{"formula": "stannite-type Cu₂SiTe₄Zn", "xc": "r²SCAN", "volume per atom [A^3/atom]": 26.6}
{"formula": "FeO₃Tl", "sg": "Pnma, no. 62", "expt.": "volume 11.28 Å³/atom (diffraction)", "xc": "r²SCAN+U", "volume per atom [A^3/atom]": 11.4}
{"formula": "In₇La₃Ni₂", "sg": "Cmmm, no. 65", "xc": "r²SCAN", "volume per atom [A^3/atom]": 24.9}
{"formula": "Gd₂HgS₄", "sg": "Fd3̄m, no. 227", "xc": "r²SCAN", "volume per atom [A^3/atom]": 26.2}